Computed values

[the study of adsorption in BEEF-vdW (on RPBE's structures)] Pt2GaSi2(10-10) surface (space group P6_3/mmc): BEEF-vdW ensemble spread of the H* binding energy = 0.07 eV, Bayesian error estimate for the CO adsorption energy (BEEF-vdW) = 0.12 eV, BEEF-vdW ensemble uncertainty in the adsorption energy difference between H and CO = 0.07 eV
[HSE06 hybrid DFT] Ca7MgTi8O24 (space group I-4m2): calculated band gap = 3.91 eV
[r²SCAN+rVV10] cubic GeTe (space group Fm-3m): ρ = 6.33 g/cm³, formation energy ΔEcp relative to the most competing phases = 49 meV per atom, crystal binding energy relative to isolated atoms = 3.30 eV atom⁻¹ [measured: density = 6.19 g/cm³ (β, cubic); GeTe (R3m): cohesive energy = 589 kJ/mol (heats of formation)]
[HSE06 with spin-orbit coupling] AgBiOS (space group P4/nmm): calculated band gap = 1.15 eV [measured: band gap = 1.5 eV (tetragonal ZrSiCuAs type, powder, diffuse reflectance UV-Vis)]